* AgCdVO4 (space group Pnma): HSE06 hybrid DFT calculated least direct gap 3.64 eV, calculated band gap with spin-orbit coupling 3.51 eV
* baddeleyite-type TaON: r2SCAN+rVV10 volume 10.6 Å³/atom; vs lab value: volume 10.66 Å³/atom (diffraction)